Computed values

In₆AsP₅ (C222)
functional: r2SCAN+rVV10
density: 4.91 g cm⁻³
decomposition energy ΔE_d (compound minus competing phases): 2 meV per atom
E_coh: 3.41 eV/atom

Pt₂₁As₈ (Fm-3m)
functional: r2SCAN+rVV10
density: 16.78 g cm⁻³
decomposition energy ΔE_d (compound minus competing phases): 254 meV per atom
E_coh: 5.27 eV/atom
electronic DOS g(E_F): 0.68 per eV per atom

MnAuO2 (C2/m)
functional: DFT-PBEsol
density: 9.71 g cm⁻³
decomposition energy ΔE_d (compound minus competing phases): 259 meV per atom

Ho3Ac(OH)12 (Cm)
functional: DFT-r2SCAN
density: 6.01 g cm⁻³
decomposition energy ΔE_d (compound minus competing phases): 18 meV per atom

Ti₃N₂ (Pbcn)
functional: DFT-r2SCAN
density: 5.13 g cm⁻³
decomposition energy ΔE_d (compound minus competing phases): 318 meV per atom
E_coh: 6.08 eV/atom
electronic DOS g(E_F): 0.59 per eV per atom

BaCe₂O₄ (Cmcm)
functional: DFT-r2SCAN
density: 6.47 g cm⁻³
decomposition energy ΔE_d (compound minus competing phases): 34 meV per atom
E_coh: 6.45 eV/atom
electronic DOS g(E_F): 0.31 per eV per atom

YCu₂As₂ (P-3m1), NM calculation
functional: r2SCAN+rVV10
density: 6.62 g cm⁻³
E_coh: 4.47 eV/atom
electronic DOS g(E_F): 0.437 per eV per atom

CaNiSi (Pnma)
functional: DFT-r2SCAN
density: 4.14 g cm⁻³
decomposition energy ΔE_d (compound minus competing phases): 84 meV per atom
E_coh: 4.31 eV/atom
electronic DOS g(E_F): 0.58 per eV per atom

Ir₉HgGa₈ (P4/nmm)
functional: DFT-r2SCAN
density: 16.02 g cm⁻³
decomposition energy ΔE_d (compound minus competing phases): 42 meV per atom
E_coh: 5.18 eV/atom
electronic DOS g(E_F): 0.24 per eV per atom

carborundum (SiC) (R-3m)
functional: DFT-r2SCAN
density: 3.04 g cm⁻³
E_coh: 6.06 eV/atom
experimental value: SiC (F-43m): cohesive energy 6.48 eV per atom (with the zero-point energy taken out); SiC (α, P63mc): density 3.2 g/cm³ (ceramic, sintered)

RbHf₃TiN₅ (R3m)
functional: DFT-PBEsol
density: 9.77 g cm⁻³
decomposition energy ΔE_d (compound minus competing phases): 47 meV per atom
electronic DOS g(E_F): 0.16 per eV per atom

Rh₃In₅Te₂ (I-43m)
functional: DFT-PBEsol
density: 9.16 g cm⁻³
decomposition energy ΔE_d (compound minus competing phases): 18 meV per atom
electronic DOS g(E_F): 0.48 per eV per atom

ThZrBi (I4/mmm)
functional: DFT-PBEsol
density: 10.79 g cm⁻³
decomposition energy ΔE_d (compound minus competing phases): 10 meV per atom
electronic DOS g(E_F): 0.86 per eV per atom

Na₂BiCu₄O₈ (Ibam)
functional: DFT-r2SCAN
density: 5.77 g cm⁻³
E_coh: 3.87 eV/atom
electronic DOS g(E_F): 0.17 per eV per atom

MoCo₂Zn (Fm-3m)
functional: DFT-r2SCAN
density: 9.40 g cm⁻³
decomposition energy ΔE_d (compound minus competing phases): 68 meV per atom
E_coh: 4.08 eV/atom
electronic DOS g(E_F): 0.26 per eV per atom

RbKHf₆Ti₉C₁₂O₆ (P-6c2)
functional: DFT-r2SCAN
density: 7.22 g cm⁻³
decomposition energy ΔE_d (compound minus competing phases): 38 meV per atom
E_coh: 7.08 eV/atom
electronic DOS g(E_F): 0.09 per eV per atom

LiCu₄Cd₁₀Ga₅S₂₀ (P2)
functional: DFT-r2SCAN
density: 4.49 g cm⁻³
decomposition energy ΔE_d (compound minus competing phases): 24 meV per atom
E_coh: 3.30 eV/atom

caesium tungstate (Cs₂WO₄) (Fmm2)
functional: r2SCAN+rVV10
density: 5.40 g cm⁻³
decomposition energy ΔE_d (compound minus competing phases): 60 meV per atom
E_coh: 5.39 eV/atom

ordered RuTe₀.₂₅Se₁.₇₅ (R3)
functional: r2SCAN+rVV10
density: 8.27 g cm⁻³
E_coh: 4.53 eV/atom

BiAs3O6 (P21212)
functional: r2SCAN+rVV10
density: 5.58 g cm⁻³
decomposition energy ΔE_d (compound minus competing phases): 80 meV per atom
E_coh: 4.15 eV/atom

barium nickel vanadate (BaNi₂V₂O₈) (R-3)
functional: r2SCAN+U
density: 4.88 g cm⁻³
decomposition energy ΔE_d (compound minus competing phases): -13 meV per atom

Mg₃Ni₄ScTi₈O₂₄ (R3)
functional: DFT-r2SCAN
density: 4.54 g cm⁻³
decomposition energy ΔE_d (compound minus competing phases): 24 meV per atom
E_coh: 6.23 eV/atom
electronic DOS g(E_F): 0.28 per eV per atom

hexagonal GaTe (P63/mmc)
functional: r2SCAN+rVV10
density: 5.41 g cm⁻³
E_coh: 3.18 eV/atom
experimental value: GaTe (monoclinic, C2/m): density 5.44 g/cm³

Hf₅Bi₂H₄ (I4/mmm)
functional: DFT-r2SCAN
density: 11.47 g cm⁻³
decomposition energy ΔE_d (compound minus competing phases): 45 meV per atom
E_coh: 4.52 eV/atom
electronic DOS g(E_F): 0.25 per eV per atom

Ba₄Bi₂S₇ (R-3m)
functional: r2SCAN+rVV10
density: 5.10 g cm⁻³
decomposition energy ΔE_d (compound minus competing phases): 99 meV per atom
E_coh: 4.33 eV/atom

HgW₂Se₂S₂ (P-3m1)
functional: DFT-r2SCAN
density: 8.74 g cm⁻³

Ti₄Co₂Ge₃ (Amm2)
functional: DFT-r2SCAN
density: 6.65 g cm⁻³
decomposition energy ΔE_d (compound minus competing phases): 78 meV per atom
E_coh: 4.98 eV/atom
electronic DOS g(E_F): 0.64 per eV per atom

PdAu₁₉Tl₉PbSb₄P₁₆ (Pm)
functional: DFT-r2SCAN
density: 9.78 g cm⁻³
E_coh: 3.26 eV/atom
electronic DOS g(E_F): 0.242 per eV per atom

Hf2Zr7N10 (R-3m)
functional: DFT-r2SCAN
density: 8.19 g cm⁻³
E_coh: 7.14 eV/atom
electronic DOS g(E_F): 0.243 per eV per atom

KPd₄Se₂F₄ (P-42m)
functional: DFT-r2SCAN
density: 5.65 g cm⁻³
decomposition energy ΔE_d (compound minus competing phases): 52 meV per atom
E_coh: 3.61 eV/atom
electronic DOS g(E_F): 0.36 per eV per atom

ThAl₄C₄ (P2/m)
functional: DFT-r2SCAN
density: 5.00 g cm⁻³
decomposition energy ΔE_d (compound minus competing phases): 180 meV per atom
E_coh: 5.80 eV/atom

Cs2SrI4 (Pbam)
functional: DFT-r2SCAN
density: 3.82 g cm⁻³
decomposition energy ΔE_d (compound minus competing phases): 11 meV per atom
E_coh: 3.04 eV/atom